## LuInTa2O8 (Cm, no. 8)
SCAN+rVV10 results
calculated min. direct gap: 4.790 eV

## Sr4Te3 (R-3m, no. 166)
PBEsol results
formation energy from the elements: -1.45 eV atom⁻¹

## Rb2YScSe4 (P2/m, no. 10)
MS2 results
remark: doubtful
CBM effective mass: 0.65 m0

## CsRb2RhF6 (R-3, no. 148)
PBEsol results
atomic volume: 19.8 Å3/atom

## NbW2S4 (C2/m, no. 12)
PET-OMat-S (machine-learned potential) results
lowest zone-center optical phonon frequency (negative if imaginary): 123.2 cm-1

## Fe3PdO (Pm-3m)
rVV10 results
DOS within ~0.2 eV of EF: 0.916 states/eV per atom
near-EF spin polarization: -79.63 %
max. atomic spin moment ms: 2.593 Bohr magnetons

## InGaAs2 (Cm, no. 8), +0.75% (001) biaxial strain
MACE-MPA-0 (machine-learned potential) results
E_strain: 0.797 meV/atom
average in-plane stress (tensile positive): 0.632 GPa

## GaAl4N5 (I-4, no. 82)
HSE06+BSE results
real part of the complex refractive index at 589 nm with excitonic effects: 2.230

## InHfF5 (Imm2, no. 44)
vdW-DF results
formation energy from the elements: -3.42 eV atom⁻¹

## magnesium fluoride (Fd-3m, no. 227)
HISS results
calculated min. direct gap: 9.644 eV
lab value: MgF2 (P42/mnm): band gap 12.4 eV (reflectance)

## ScGe2SbSeS4 (Cm, no. 8)
PBEsol results
hole eff. mass (directional harmonic avg.): 0.214 m0
maximum phonon frequency at Γ (simulation cell): 286.9 cm-1

## Tc2As3P5 (P1, no. 1)
PBEsol+DMFT results
maximum dynamically screened moment of a d shell in the paramagnetic state: 0.062 Bohr magnetons
maximum instantaneous local moment of a d shell: 1.566 Bohr magnetons